DFT results

| compound | space group | system | theory | remark | result | experiment |
|---|---|---|---|---|---|---|
| wurtzite ZnTe | - | -0.75% biaxial strain in the (10-10) plane | DFT (PBEsol) | - | volume 27.6 Å³ per atom | unstrained ZnTe (P63mc): volume = 27.59 Å³/atom (diffraction) |
| Ca3WO6 | P21/c | +2.4% biaxial strain in the (100) plane | DFT (PBEsol) | without LO-TO splitting | top optical phonon 777 cm⁻¹ | unstrained Ca3WO6 (P21/c): highest zone-centre phonon = 811 cm⁻¹ (powder, Raman) |
| KN3 | R-3m | - | DFT (PBEsol) | - | static permittivity 4.4 | KN3 (I4/mcm): static permittivity = 6.9 |
| Ca3SiO5 | P-43m | - | HSE06+BSE | - | refractive index at 589 nm with excitons 1.861 | Ca3SiO5 (alite): refractive index = 1.718 (at 589 nm) |
| Li3PS3 | R3m | - | r2SCAN meta-GGA | - | energy of formation -1.07 eV per atom | - |
| CaCu3Si | I4mm | - | DFT (PBEsol) | - | volume 15.9 Å³ per atom | - |
| Hf2N2Te | P63/mmc | - | PET-OMAD-S (machine-learned potential) | - | bulk modulus 146 GPa | - |
| CaMg2P2 | P-3m1 | - | DFT-LDA | - | calculated smallest direct gap 2.366 eV | - |
| Au2In2SnSb | P-4m2 | - | r2SCAN meta-GGA | - | density of states within about 0.2 eV of the Fermi level 0.377 states/eV per atom; Drude plasma energy (mean over directions) 6.096 eV; Drude plasma energy (in the basal plane) 6.081 eV; Drude plasma energy (along c) 6.125 eV; resistivity times mean free path, ρλ (mean over directions) 13.42 10⁻¹⁶ Ω m²; resistivity times mean free path, ρλ (in the basal plane) 13.46 10⁻¹⁶ Ω m² | - |
| HgBe2SSe2 | P3m1 | - | HSE06 hybrid DFT | - | mean electron mass 0.19 electron masses | - |
| Na2HgSiS2Se2 | Fmm2 | - | r2SCAN meta-GGA | - | lowest optical phonon at the zone centre (negative if imaginary) 27.41 cm⁻¹ | - |
| PtGa2S4 | C2/m | - | BEEF-vdW | doubtful: a missing or small moment may come from starting with too little spin, or none | calculated band gap 0.00 eV | - |
| ScIn2N3 | P3m1 | +1% biaxial strain in the (0001) plane | DD-RSH-CAM | - | calculated smallest direct gap 1.524 eV | - |
| Ca2Cu2Ga | C2/m | - | PET-OMat-S (machine-learned potential) | - | volume 21.0 Å³ per atom | - |
| WMoS4 | P-6m2 | +4.5% biaxial strain in the (0001) plane, other dimensions held | rev-vdW-DF2 | - | calculated band gap 0.23 eV | unstrained WMoS4 (alloy, P63/mmc): band gap = 1.4 eV (photoluminescence at ambient conditions) |
| BaGaSi | P-6m2 | - | MS-B86bl | - | density of states within about 0.4 eV of the Fermi level 0.460 states/eV per atom; energy of mixing from BaSi2 and BaGa2 in the P-3m1 structure -25.38 meV/atom | - |
| ScAlCO | P63mc | +0.8% uniaxial strain along [1-100] | PET-MAD-S 1.6 (machine-learned potential) | - | volume 11.7 Å³ per atom | unstrained ScAlCO (R-3m): volume = 11.55 Å³/atom (293 K, diffraction) |
| Ga3Al2N2P3 | R3m | - | r2SCAN meta-GGA | doubtful: differences from other cells or methods may come from unequal k-meshes, smearings or other settings | lowest optical phonon at the zone centre (negative if imaginary) 60.88 cm⁻¹ | - |
| MnGaGe | P4/nmm | +1.5% shear strain between [110] and [001] | r2SCAN meta-GGA | without LO-TO splitting | top optical phonon 256 cm⁻¹ | - |
| KRbS | P42/mmc | - | PBEsol+D3 | - | mean electron mass 0.34 electron masses | - |
| Mg4Si3GeN8 | P1 | -1.2% uniaxial strain along [010] | PBE0 | - | calculated smallest direct gap 6.303 eV | - |
| CoPt2Al4 | R-3m | -1.2% biaxial strain in the (0001) plane | r2SCAN meta-GGA | - | volume 14.3 Å³ per atom | - |
| P2Se | P21/m | +1.5% biaxial strain in the (001) plane | HSE06+D3(BJ) | - | calculated smallest direct gap 0.795 eV; energy relative to the unstrained cell 4.052 meV/atom; mean in-plane stress, positive in tension 2.205 GPa | - |
| Au2Ge2BiSb | Pm | - | DFT (PBEsol) | - | volume 22.3 Å³ per atom | - |